First-principles data

With PBEsol, we obtain for orthorhombic strontium hafnium oxide (space group Cmcm) (+1.5% isotropic strain within the (001) plane) a low-frequency dielectric constant of 32. In experiments on unstrained SrHfO3 (orthorhombic perovskite, Pnma), the static permittivity is 26.2 (300 K, parallel-plate capacitance).
With PBEsol, we obtain for Ga4Te3SSe2 (space group Cm) (remark: doubtful) a low-frequency dielectric constant of 10.